{"compound": "MgNiPdSb", "space_group": "P4/nmm", "method": "r²SCAN, from the Fermi surface", "direction-averaged plasma frequency [eV]": 5.11}
{"compound": "monoclinic Co3Se4", "method": "r²SCAN+rVV10, from the Fermi surface", "direction-averaged plasma frequency [eV]": 0.84}
{"compound": "tetragonal Sc4NbN5", "space_group": "I4/m", "method": "r²SCAN, from the Fermi surface", "direction-averaged plasma frequency [eV]": 4.77}
{"compound": "trigonal HgBS", "space_group": "P-3m1", "method": "r²SCAN+rVV10, from the Fermi surface", "direction-averaged plasma frequency [eV]": 3.20}
{"compound": "NbV2", "space_group": "Fd-3m", "method": "r²SCAN+rVV10, from the Fermi surface", "direction-averaged plasma frequency [eV]": 3.27}
{"compound": "hexagonal Cu3Ge", "space_group": "P63/mmc", "method": "r²SCAN, from the Fermi surface", "direction-averaged plasma frequency [eV]": 6.80}
{"compound": "orthorhombic Y3ZrN4", "space_group": "Cmmm", "method": "r²SCAN, from the Fermi surface", "direction-averaged plasma frequency [eV]": 4.87}
{"compound": "tetragonal ScHfCu", "space_group": "I4mm", "method": "r²SCAN, from the Fermi surface", "direction-averaged plasma frequency [eV]": 3.46}
{"compound": "Mo5Ru3Al2", "space_group": "P4/mmm", "method": "r²SCAN, from the Fermi surface", "direction-averaged plasma frequency [eV]": 4.32}
{"compound": "LiAuIn2", "space_group": "Fm-3m", "method": "r²SCAN+rVV10, from the Fermi surface", "direction-averaged plasma frequency [eV]": 7.45}
{"compound": "hexagonal V3GaC2", "space_group": "P63/mmc", "method": "r²SCAN, from the Fermi surface", "direction-averaged plasma frequency [eV]": 3.56}
{"compound": "rhombohedral Li3Sn3S8", "space_group": "R-3m", "method": "r²SCAN+rVV10, from the Fermi surface", "direction-averaged plasma frequency [eV]": 1.02}
{"compound": "trigonal AgTe2", "space_group": "P-3m1", "method": "r²SCAN, from the Fermi surface", "direction-averaged plasma frequency [eV]": 6.88}
{"compound": "monoclinic TaO2", "space_group": "C2/m", "method": "r²SCAN+rVV10, from the Fermi surface", "direction-averaged plasma frequency [eV]": 2.42}
{"compound": "AlB2-type MgB2", "method": "r²SCAN, from the Fermi surface", "direction-averaged plasma frequency [eV]": 7.11, "experiment": "plasma energy 6.3 eV (roughly, along c, from the spectral weight below 1.7 eV, at room temperature, by ellipsometry and reflectivity, on a single crystal)"}
{"compound": "Zn3In", "space_group": "P63/mmc", "method": "r²SCAN+rVV10, from the Fermi surface", "direction-averaged plasma frequency [eV]": 9.59}
{"compound": "cubic SbBr4", "space_group": "Fd-3m", "method": "r²SCAN+rVV10, from the Fermi surface", "direction-averaged plasma frequency [eV]": 2.24}
{"compound": "rhombohedral Hf14Zr2C9", "space_group": "R-3m", "method": "r²SCAN, from the Fermi surface", "direction-averaged plasma frequency [eV]": 2.12}
{"compound": "orthorhombic YTe2S", "space_group": "Cmcm", "method": "r²SCAN+rVV10, from the Fermi surface", "direction-averaged plasma frequency [eV]": 6.75}
{"compound": "orthorhombic Li2In3Sn3", "space_group": "Imm2", "method": "r²SCAN, from the Fermi surface", "direction-averaged plasma frequency [eV]": 4.01}
{"compound": "rhombohedral ordered CuSe0.5S0.5", "space_group": "R3m", "method": "r²SCAN+rVV10, from the Fermi surface", "direction-averaged plasma frequency [eV]": 3.69}
{"compound": "Mo2MnB2", "space_group": "P4/mbm", "method": "r²SCAN, from the Fermi surface", "direction-averaged plasma frequency [eV]": 3.23}
{"compound": "monoclinic MgHf3S6", "space_group": "C2/m", "method": "r²SCAN+rVV10, from the Fermi surface", "direction-averaged plasma frequency [eV]": 3.52}
{"compound": "cubic HfMo", "space_group": "Pm-3m", "method": "r²SCAN, from the Fermi surface", "direction-averaged plasma frequency [eV]": 8.43}
{"compound": "hexagonal TaRe3C2", "space_group": "P-6m2", "method": "r²SCAN, from the Fermi surface", "direction-averaged plasma frequency [eV]": 3.80}
{"compound": "rhombohedral Sn3Sb4", "space_group": "R-3m", "method": "r²SCAN, from the Fermi surface", "direction-averaged plasma frequency [eV]": 4.48}
{"compound": "tetragonal Mo2Ru", "space_group": "I4/mmm", "method": "r²SCAN, from the Fermi surface", "direction-averaged plasma frequency [eV]": 6.64}
{"compound": "orthorhombic YSe2S", "space_group": "Cmcm", "method": "r²SCAN+rVV10, from the Fermi surface", "direction-averaged plasma frequency [eV]": 7.11}
{"compound": "UOs2", "space_group": "Fd-3m", "method": "r²SCAN, from the Fermi surface", "direction-averaged plasma frequency [eV]": 2.68}
{"compound": "tetragonal YTe3Se", "space_group": "P4/nmm", "method": "r²SCAN, from the Fermi surface", "direction-averaged plasma frequency [eV]": 6.96}
{"compound": "orthorhombic NdMgSb2", "space_group": "Pbcm", "method": "r²SCAN, from the Fermi surface", "direction-averaged plasma frequency [eV]": 3.27}
{"compound": "orthorhombic Bi2Sb", "space_group": "Imma", "method": "r²SCAN+rVV10, from the Fermi surface", "direction-averaged plasma frequency [eV]": 2.73}